Computed values

Ge₅Si (P3̄m1), (0001) in-plane biaxial strain of -3% / PET-OMAD-S (machine-learned potential) / atomic volume: 21.2 Å³ per atom
ordered Ge₀.₅Si₀.₅O₂ (P3̄m1), at a pressure of 6 GPa / PBE / lattice parameter a: 5.355 Å / cell parameter along the c axis: 8.872 Å / ρ_calc: 2.482 g/cm^3 / average distance from each atom to its closest neighbor: 1.637 Å / minimum first-shell distance around Si: 1.597 Å / distance from Si to its farthest first-shell neighbor: 1.619 Å
SnTiO₃ (Amm2), using the GeTiO₃ cell parameters / LDA / calculated bandgap energy: 0.89 eV; vs experiment: unstrained SnTiO3 (R-3): band gap = 1.82 eV (powder, diffuse reflectance)
TmTbNiSb₂ (P6₃mc) / PBE / lattice parameter a: 4.408 Å / cell parameter along the c axis: 14.21 Å